LaRh₆Sn₄Y (P6/mmm, no. 191) / DFT-r2SCAN (remark: doubtful) / D(E) averaged from about 0.4 eV below to about 0.4 eV above EF 0.336 states/eV per atom
9R Li (R-3m) / DFT (LDA) / D(E) averaged from about 0.4 eV below to about 0.4 eV above EF 0.468 states/eV per atom
AsP₅Ta₆ (P6̄2m, no. 189), uniaxial strain ∥ [0001]: +1% / DFT-PBEsol / D(E) averaged from about 0.4 eV below to about 0.4 eV above EF 0.325 states/eV per atom / strain energy 1.261 meV per atom / stress along the uniaxial loading direction (positive for tension) 2.824 GPa
AlC₂Ta₃ MAX phase, (101̄0) in-plane biaxial strain of +1.5%, no out-of-plane cell relaxation / DFT-PBEsol / D(E) averaged from about 0.4 eV below to about 0.4 eV above EF 0.211 states/eV per atom / strain energy 9.940 meV per atom / mean biaxial stress (tension positive) 7.928 GPa
AgAl₆Hf₄Zn (C2/m, no. 12), +4.5% [010]/[100] shear strain / LAK / D(E) averaged from about 0.4 eV below to about 0.4 eV above EF 0.495 states/eV per atom
Cu₂FeSb₂W (P4mm, no. 99) / TPSS (remark: doubtful: the average over energy may be far from the value at the Fermi level itself, and can even change the other way) / D(E) averaged from about 0.4 eV below to about 0.4 eV above EF 0.696 states/eV per atom
ScTi3Al12 (P4mm) / DFT-r2SCAN / D(E) averaged from about 0.4 eV below to about 0.4 eV above EF 0.321 states/eV per atom
ordered TiPtS₀.₅Se₃.₅ (P3m1, no. 156) / PBE+D3(BJ) / D(E) averaged from about 0.4 eV below to about 0.4 eV above EF 0.328 states/eV per atom
WTi3Se2Te6 (P3m1) / LAK / D(E) averaged from about 0.4 eV below to about 0.4 eV above EF 0.456 states/eV per atom
ReS₈Sn₂W (P3m1, no. 156) / revTPSS / D(E) averaged from about 0.4 eV below to about 0.4 eV above EF 0.201 states/eV per atom
Al3B5As8 (Pm), at 6 GPa / DFT (LDA) / D(E) averaged from about 0.4 eV below to about 0.4 eV above EF 0.222 states/eV per atom
ordered SnS₀.₇₅Se₁.₂₅ (P3m1, no. 156), in the Mo₄S₃Se₅ lattice / rev-vdW-DF2 / D(E) averaged from about 0.4 eV below to about 0.4 eV above EF 0.641 states/eV per atom
S₆Se₂SnW₃ (Pm, no. 6) / optB88-vdW / D(E) averaged from about 0.4 eV below to about 0.4 eV above EF 0.188 states/eV per atom
MnCoPd (I4mm) / DFT-PBEsol / D(E) averaged from about 0.4 eV below to about 0.4 eV above EF 1.132 states/eV per atom / largest atomic spin magnetic moment 2.874 μ_B
Cu₃InO₂ (Pmma, no. 51) / DFT-PBEsol (remark: doubtful: the average over energy may be far from the value at the Fermi level itself, and can even change the other way) / D(E) averaged from about 0.4 eV below to about 0.4 eV above EF 0.161 states/eV per atom
Ge2Si5C5 (Cm), +3.38% shear strain between [010] and [100] / r2SCAN+D3(BJ) / D(E) averaged from about 0.4 eV below to about 0.4 eV above EF 0.121 states/eV per atom / strain energy 0.287 meV per atom / shear stress τ 0.141 GPa
Al₅W (P6₃22, no. 182) / DFT-PBE / D(E) averaged from about 0.4 eV below to about 0.4 eV above EF 0.172 states/eV per atom
Au₃BiCu₃Sn₅ (P3m1, no. 156), (0001) in-plane biaxial strain of +2.4%, no out-of-plane cell relaxation / DFT-PBEsol / D(E) averaged from about 0.4 eV below to about 0.4 eV above EF 0.379 states/eV per atom / strain energy 13.55 meV per atom / mean biaxial stress (tension positive) 4.256 GPa
Mo₃ReS₄Se₄ (P3m1, no. 156), external pressure of 2 GPa / PBE+D3(BJ) / D(E) averaged from about 0.4 eV below to about 0.4 eV above EF 0.247 states/eV per atom / largest atomic spin magnetic moment 0.000 μ_B
Zr3Ti2Si3 (P63/mcm) / DFT-r2SCAN / D(E) averaged from about 0.4 eV below to about 0.4 eV above EF 0.539 states/eV per atom
B2 MgY (Pm-3m), started as Pmma / DFT-PBEsol / D(E) averaged from about 0.4 eV below to about 0.4 eV above EF 1.046 states/eV per atom / Hill shear modulus 22.38 GPa / Young's modulus E in the Hill approximation 57.25 GPa / elastic stiffness constant C11 55.09 GPa / elastic stiffness constant C12 37.02 GPa / elastic stiffness constant C44 40.21 GPa [experimental value: shear modulus 26.8 GPa (Voigt average from measured stiffnesses), C11 53.3 GPa, C12 36.4 GPa, C44 39 GPa]
RhCo (Imma) / DFT-r2SCAN (remark: doubtful: a missing or small moment may come from starting with too little spin, or none) / D(E) averaged from about 0.4 eV below to about 0.4 eV above EF 1.671 states/eV per atom
Ti8Si5Ge3 (P2/m) / DFT-r2SCAN / D(E) averaged from about 0.4 eV below to about 0.4 eV above EF 0.512 states/eV per atom
O₄PV (Cmmm, no. 65) / rVV10 / D(E) averaged from about 0.4 eV below to about 0.4 eV above EF 0.312 states/eV per atom / largest atomic spin magnetic moment 1.361 μ_B [experimental value: O4PV (Cmcm): ordered moment 0.8 μB (for V, at 2 K, by neutron diffraction, on a powder)]
Ge₂Sc₂Te₅ (P3̄m1, no. 164), ordered, space group P3̄m1, 0% unlike pairs / rev-vdW-DF2 / D(E) averaged from about 0.4 eV below to about 0.4 eV above EF 0.518 states/eV per atom / E − E(P3̄m1 order, 29% unlike pairs) 72.02 meV per atom
RuV3O8 (Cmmm), -1.5% uniaxial strain along [001] / DFT-PBE (remark: doubtful) / D(E) averaged from about 0.4 eV below to about 0.4 eV above EF 0.539 states/eV per atom / spin polarization near the Fermi level 40.77 % / largest atomic spin magnetic moment 0.552 μ_B / strain energy 1.635 meV per atom / stress along the uniaxial loading direction (positive for tension) -3.386 GPa
C₄SiTi₆V (P6̄m2, no. 187) / WC (remark: doubtful: the run may have ended in a false, metastable or unconverged electronic or spin state) / D(E) averaged from about 0.4 eV below to about 0.4 eV above EF 0.526 states/eV per atom / largest atomic spin magnetic moment 0.007 μ_B
MoO₆Re (P4/nmm, no. 129) / DFT-PBEsol / D(E) averaged from about 0.4 eV below to about 0.4 eV above EF 0.169 states/eV per atom
C₃Si₃Ta₅Ti (Cm, no. 8), biaxially strained by -1.5% in the (001) plane / DFT-PBEsol / D(E) averaged from about 0.4 eV below to about 0.4 eV above EF 0.415 states/eV per atom / strain energy 6.080 meV per atom / mean biaxial stress (tension positive) -4.697 GPa
Co₂Si₂TiV (P2₁/m, no. 11), biaxially strained by -1% in the (001) plane / DFT (LDA) (remark: doubtful: the average over energy may be far from the value at the Fermi level itself, and can even change the other way) / D(E) averaged from about 0.4 eV below to about 0.4 eV above EF 0.746 states/eV per atom
Au₃Cu₅Sn₈ (Pm, no. 6), uniaxial strain ∥ [001]: +1% / DFT-r2SCAN / D(E) averaged from about 0.4 eV below to about 0.4 eV above EF 0.306 states/eV per atom
As₆BiNi₈Sb (Fmm2, no. 42), uniaxial strain ∥ [001]: -3% / DFT-PBE / D(E) averaged from about 0.4 eV below to about 0.4 eV above EF 0.593 states/eV per atom / strain energy 4.562 meV per atom / stress along the uniaxial loading direction (positive for tension) -3.055 GPa